First-principles data

CAM-B3LYP run on InGeAsS [P3m1, no. 156] finished: calculated band gap = 3.40 eV
HSE06 run on BaZrSe2 [P63/mmc, no. 194] finished: calculated band gap = 0.00 eV
PBEsol run on ordered In0.5Al0.5Te [R-3m, no. 166] finished: calculated band gap = 0.00 eV
DSH run on ordered Mg1.5Zn0.5GeO4 [P-3m1, no. 164] finished: calculated band gap = 6.68 eV
HSE06 run on AgCuScAlS4 [I-4, no. 82] finished: calculated band gap = 2.76 eV
DD-RSH-CAM run on Cu2GeS3 [Cmc21] finished: calculated band gap = 1.84 eV; vs experiment: Cu2GeS3 (Cc): band gap 1.65 eV (powder, 295 K, quantum-efficiency edge)
TASK run on ordered CdS0.5Se0.5 [Pmc21, no. 26] finished: calculated band gap = 2.33 eV
HSE06 run on Rb2NaRhI4Br2 [C2/m, no. 12], at 2 GPa finished: calculated band gap = 1.95 eV
LC-ωPBE run on LiGaC [F-43m, no. 216] finished: calculated band gap = 6.11 eV
HISS run on VRu2Zn [Fm-3m, no. 225], at 10 GPa finished: calculated band gap = 0.00 eV
DD-RSH-CAM run on Ba2MgH6 [Fm-3m, no. 225] finished: calculated band gap = 4.12 eV
evGW@r2SCAN run on Cs2LiAlCl6 [Fm-3m, no. 225] finished: calculated band gap = 7.46 eV
r2SCAN-L run on SrTiPt2Al [I-4m2, no. 119] finished: calculated band gap = 0.00 eV
HSE06 run on InAu2Sb [R-3m, no. 166], +2.4% uniaxial strain along [1-100], other dimensions held finished: calculated band gap = 0.00 eV
r2SCANh+SOC run on CaMg2ZnBi2N6 [P1, no. 1] finished: calculated band gap = 1.23 eV
HSE06 run on CsNaPdH2 [I4mm] finished: calculated band gap = 0.85 eV
HSE06 run on Fr2AgGaF6 [Fm-3m], -1.5% biaxial strain in the (111) plane finished: calculated band gap = 4.83 eV
WC run on ZnGaAsS [R3m, no. 160], +2.25% biaxial strain in the (0001) plane finished: calculated band gap = 0.76 eV
HSE06 run on NiAsS [Pmn21] finished: calculated band gap = 0.00 eV
PBEsol run on LiLuNiSn [F-43m] finished: calculated band gap = 0.42 eV
HSE06 run on zinc-blende SiGe [F-43m], +2.4% biaxial strain in the (110) plane finished: calculated band gap = 0.99 eV; vs experiment: Si0.5Ge0.5 (alloy, amorphous): optical gap 1.43 eV (film, hydrogenated a-Si,Ge:H, about 50 at.% Ge, magnetron sputtered, Tauc plot)
mTASK run on ordered Cd0.5Zn0.5Se [R3m, no. 160] finished: calculated band gap = 2.32 eV; vs experiment: Cd0.5Zn0.5Se (alloy, F-43m): band gap 2.1 eV (experimental value quoted from Adachi's 2009 compilation)
HSE06 run on Ti2InC [P63/mmc], -2.25% uniaxial strain along [0001] finished: calculated band gap = 0.00 eV; vs experiment: unstrained Ti2InC (P63/mmc): band gap 0 eV (a metal, no gap)
HSE06 run on C3Si5 [I-42m, no. 121] finished: calculated band gap = 0.86 eV
HSE12s run on SrAg5Ga [I-4m2] finished: calculated band gap = 0.00 eV
GW (G₀W₀@HSE06) run on CaSiN2 [I-42d] finished: calculated band gap = 6.15 eV; vs experiment: CaSiN2 (orthorhombic, Pbca): optical gap 4.16 eV (approximate value, diffuse reflection spectrum)
EV93 run on CaBiS2Cl [C2/m] finished: calculated band gap = 2.44 eV
HSE06 run on ordered Sc0.5Al0.5N [R3m, no. 160], +3% uniaxial strain along [0001] finished: calculated band gap = 4.13 eV
LDA run on Ga4NP2As [I-42m, no. 121], +5.4% shear strain between [110] and [001] finished: calculated band gap = 0.54 eV
AM05 run on Ba3CaRu2O9 [P-3m1, no. 164] finished: calculated band gap = 0.00 eV
AM05+U run on GdCuOSe [P4/nmm], +0.75% uniaxial strain along [100] finished: calculated band gap = 1.85 eV
HISS+SOC run on LuCuGa [P63/mmc, no. 194] finished: calculated band gap = 0.00 eV